Calculated properties

Crystal & Space group & System & Functional & Remark & Volume per atom [Å3/atom] & experiment \\
\hline
KTl2TaO4 & Cm & -0.5% biaxial strain in the (001) plane & SevenNet-0 (machine-learned potential) & - & 22.1 & - \\
h-magnesium oxide & - & - & r²SCAN & - & 10.9 & MgO (Fm-3m): volume 9.33 Å³/atom (diffraction) \\
Rh$_{3}$Pt$_{6}$Zn$_{2}$Cd & C2/m & - & MACE-MPA-0 (machine-learned potential) & - & 15.1 & - \\
ZnHg$_{3}$Te$_{4}$ & P-43m & - & TPSS & - & 34.6 & - \\
tetragonal germanium phosphide & - & - & HSE & - & 17.6 & GeP (C2/m): volume 20.75 Å³/atom (90 K, diffraction) \\
magnesium sulfide & F-43m & - & LDA & - & 22.4 & MgS (Fm-3m): volume 17.61 Å³/atom (diffraction) \\
Ru$_{2}$Cu & P6$_{3}$/mmc & - & r²SCAN-L & - & 13.5 & - \\
Hf$_{3}$NbAl$_{2}$C$_{2}$ & P3m1 & - & optB88-vdW & - & 16.2 & - \\
MgZn$_{3}$O$_{4}$ & P-43m & -4.5% axial strain in the [001] direction & r²SCAN & - & 11.8 & - \\
BaPbSO$_{6}$ & P312 & - & HSE & - & 14.5 & - \\
Hf3ZrTa4N4 & I4mm & - & GGA-PBEsol & - & 13.9 & - \\
alpha′-CoFe & - & - & r²SCAN+rVV10 & - & 11.3 & volume 11.66 Å³/atom (diffraction) \\
Ba4Sb2O & I4mm & - & r²SCAN & - & 36.7 & Ba4Sb2O (I4/mmm): volume 33.55 Å³/atom (diffraction) \\
Be$_{2}$Si$_{2}$Bi$_{3}$Sb & C2 & - & SCAN+rVV10 & - & 26.1 & - \\
Cd2Hg2ZnTe5 & Cm & - & GGA-PBEsol & - & 32.9 & - \\
VPd3 & Pm-3m & +2.25% uniaxial strain along [111] & PET-OMat-S (machine-learned potential) & not the ground state & 15.0 & unstrained VPd3 (I4/mmm): volume 14.34 Å³/atom (diffraction) \\
CrGaNbVO8 & Cm & - & SevenNet-0 (machine-learned potential) & - & 12.8 & - \\
MgZnSn$_{2}$As$_{4}$ & I-4 & - & GGA-PBEsol & - & 26.2 & - \\
GeSnO$_{3}$ & R-3 & - & r²SCAN & - & 15.9 & - \\
V$_{2}$Au & C2/m & - & GGA-PBEsol & - & 14.3 & - \\
NbCo$_{4}$Al & F-43m & - & HSE & - & 11.7 & - \\
MgCu$_{2}$GeTe$_{4}$ & I-42m & P = 4 GPa & optPBE-vdW & - & 27.5 & - \\
CuAg & P-6m2 & - & MS2 & - & 14.3 & - \\
TaW$_{3}$Se$_{7}$Te & P3m1 & - & r²SCAN+D3(BJ) & - & 21.4 & - \\